Calculated properties

Within r2SCAN, GaZn2NO2 in Cmc2_1 is found to have a direction-averaged hole mass mh (harmonic mean) of 0.664 m_e.

Within HSE06, La8PtAu2 in C2/m (remark: doubtful: it includes the strain energy of another functional's geometry) is found to have a formation enthalpy of -0.54 eV/atom.

Experiment gives bulk TaLaN2O (monoclinic perovskite, C2/m) a band gap of 1.95 eV (powder, UV-vis diffuse reflectance). The (010) surface plane of TaLaN2O in Pmc2_1 (11.3 Å thin film) was studied in HSE06, where its computed bandgap equals 2.43 eV.

The (010) surface plane of Sn2Al2La3 in Immm (9.1 Å thin film) was studied in PBEsol, where its surface energy equals 1.19 J m⁻².

A (10-10)-cut slab of CuNi2Co2 (about 8 Å thick, orientation given in the ordered crystal's axes, with palladium in place of the outermost nickel) was studied in PBEsol, where its mean nearest-neighbour (NN) spacing equals 2.393 Å, its vertical height h between the lowest and highest atoms equals 8.042 Å and its dNN between a substituted site and the rest of the film equals 2.498 Å.

A neutral calcium vacancy (V_Ca) in NiPt4Ca2Ge3 in P-4m2 (supercell size: 30 atoms, reference: pure elements) was studied in PET-OMAD-S (machine-learned potential), where its ΔEf equals 3.50 eV.

Within LDA, W2Nb4SiGe3 in Amm2 is found to have an atomic volume of 15.6 Å3/atom.

Within rVV10, ZrGeSSe3 in Cmc2_1 is found to have a formation enthalpy of -0.82 eV/atom.

Within r2SCAN, a neutral O interstitial in YbAgO2 in R-3m (28-atom cell, from the pure elements) (remark: doubtful) is found to have a ΔEf of 0.65 eV.

TiSrF6 in Fm-3m was studied in HISS (remark: doubtful), where its electron band mass equals 4.97 m_e.

Neutral antisite ytterbium on the aluminum sublattice (Yb_Al) (14-fold site) in Al8Cu4Yb in Immm (26 atoms per supercell) was studied in r2SCAN (remark: doubtful), where its DOS within ~0.4 eV of EF equals 0.899 states/eV per atom.

A neutral oxygen vacancy (V_O) (site 2 of 4) in Nb2HfSr3O9 in P4/mmm (30 atoms per supercell) was studied in r2SCAN, where its mean radial displacement of the defect's first coordination shell (positive outward) equals -0.041 Å and its largest displacement magnitude among host-lattice atoms equals 0.042 Å.

Within HISS, Zr substituting for Y in YRh2PtB in P2/m (1 in 6) is found to have a DOS within ~0.4 eV of EF of 0.256 states/eV per atom.

A neutral hafnium vacancy (V_Hf) in HfSbSe4 in C2/m (36 atoms per supercell) was studied in r²SCAN+D3(BJ), where its DOS within ~0.4 eV of EF equals 0.472 states/eV per atom.

The (10-10) surface plane of BiMg5 in R32 (4.8 Å thin film) was studied in HSE03, where its workfunction equals 3.57 eV.

Ba2SrV2O8 in R-3m was studied in WC, where its direction-averaged hole mass mh (harmonic mean) equals 2.362 m_e.